formula  symmetry  system  method  remark  highest Γ-point phonon frequency [cm^-1]  experimental value
tetragonal FSbSrZn  P4/nmm  -  PET-OMAD-S (machine-learned potential)  without LO-TO splitting  254  -
cubic V2W  Fd-3m  -  PET-MAD-S 1.6 (machine-learned potential)  without LO-TO splitting  397  -
B2 CuPd  -  +2.4% (001) biaxial strain, out-of-plane dimension fixed  MEAM (force field)  without LO-TO splitting  155  -
tetragonal AlCuPt2  I-4m2  -  DFT-r2SCAN  without LO-TO splitting  232  -
tetragonal AlInP2  P-4m2  -  DFT-PBEsol  without LO-TO splitting  422  -
tetragonal C2HfTa  P4/mmm  -  DFT-PBEsol  without LO-TO splitting  645  -
B1 CsF  -  -  DFT-PBEsol  without LO-TO splitting  119  CsF (Fm-3m): highest zone-centre phonon 127 cm⁻¹ (film, far-infrared transmission)
cubic Cl2Ti  Fm-3m  -  DFT-PBEsol  without LO-TO splitting  256  -